{"formula": "triiron silicide", "sg": "Fm3̄m, No. 225", "xc": "DFT (LDA)", "magnetic moment [μB/atom]": 1.18, "observed": "saturation moment per atom = 1.2 μB (saturation magnetization)"}
{"formula": "LaYO4", "sg": "P1", "xc": "vdW-DF-cx", "remark": "doubtful: it includes the strain energy of another functional's geometry", "formation energy [eV/atom]": -3.10}
{"formula": "BiAg₂AsO₆", "sg": "C2, No. 5", "case": "uniaxial ε_[100] = +2.4%, ε_⊥ = 0", "xc": "DFT (PBEsol)", "energy relative to the unstrained cell [meV/atom]": 4.930, "uniaxial stress, positive in tension [GPa]": 4.738}
{"formula": "B20 nickel monosilicide", "sg": "P2₁3, No. 198", "case": "uniaxial strain ∥ [001]: +1.2%", "xc": "DFT (r2SCAN)", "volume [Å³/atom]": 11.1, "observed": "unstrained NiSi (Pnma): volume = 12.10 Å³/atom (diffraction)"}
{"formula": "Mg₅HgCdS₇", "sg": "R3m, No. 160", "xc": "PET-OMAD-S+D3(BJ) (machine-learned potential)", "remark": "without LO-TO splitting", "highest zone-center phonon [cm-1]": 405}
{"formula": "MgCa₂Se₃", "sg": "Immm, No. 71", "xc": "LAK", "remark": "doubtful", "electron effective mass [m_e]": 0.44}
{"formula": "Mg2In3AlO8", "sg": "R-3m", "xc": "WC", "remark": "doubtful: it includes the strain energy of another functional's geometry", "formation energy [eV/atom]": -2.17}
{"formula": "NiCoHfSi₃", "sg": "R3m, No. 160", "case": "+0.5% (0001) biaxial strain", "xc": "DFT (r2SCAN)", "volume [Å³/atom]": 14.5}